Ba$_{3}$Au (R-3m, no. 166), (11-20) slab, 11.5 Å film / r2SCAN+D4+SOC / surface energy σ 0.45 J m-2
TiTa$_{2}$NiAl$_{8}$ (Fmmm, no. 69) / DFT-r2SCAN / DOS within ~0.4 eV of E$_{F}$ 0.445 states/eV per atom
tetragonal AISe / DFT-HSE06 / mean atomic volume 28.3 Å3/atom; vs experiment: volume = 27.27 Å³/atom (diffraction)
Hf$_{3}$TiRh$_{4}$Si$_{4}$ (Pm, no. 6) / DFT-r2SCAN / DOS within ~0.4 eV of E$_{F}$ 0.610 states/eV per atom / Voigt–Reuss–Hill shear modulus 105.5 GPa / Young's modulus (Voigt–Reuss–Hill average) 269.6 GPa / E$_{mix}$ (ref. TiRhSi and HfRhSi, both Pnma) 3.652 meV atom⁻¹ / VRH Poisson's ratio 0.278 / polycrystalline longitudinal sound velocity 5.854 km/s